{"formula": "Be12V", "sg": "I4/mmm", "xc": "WC", "density of states within about 0.4 eV of the Fermi energy [states/eV per atom]": 0.233, "degree of spin polarisation around E_F [%]": 0.43, "maximum local spin moment [μ_B]": 0.377}
{"formula": "Cd3GeO4", "sg": "P1", "case": "on the lattice of Hg3GeO4", "xc": "MS2", "calculated smallest direct gap [eV]": 1.775}
{"formula": "La3Tl", "sg": "Pm-3m", "xc": "DFT-PBEsol", "formation energy [eV per atom]": -0.28}
{"formula": "SnS2", "sg": "Fd-3m", "xc": "DFT-PBEsol", "average volume per atom [Å3/atom]": 23.1}
{"formula": "F6FeMn", "sg": "R-3", "xc": "DFT-r2SCAN", "remark": "not the ground state", "average volume per atom [Å3/atom]": 14.2}
{"formula": "InAlP2", "sg": "P-4m2", "xc": "HSE06@PBE", "calculated band-gap energy [eV]": 2.26, "expt.": "Al0.5In0.5P (alloy, F-43m): smallest direct gap = 2.61 eV (film, 6e+17 carriers per cm³, p-type cladding layer in laser structure, photoreflectance)"}
{"formula": "Mg4Sn3", "sg": "Immm", "xc": "DFT-r2SCAN", "formation energy [eV per atom]": -0.08}
{"formula": "C18H10Cl2O2S2", "sg": "P-1", "case": "-2.4% uniaxial strain along [100]", "xc": "rVV10", "average volume per atom [Å3/atom]": 10.8, "expt.": "unstrained C18H10Cl2O2S2 (P-1): volume = 11.20 Å³/atom (130 K, diffraction)"}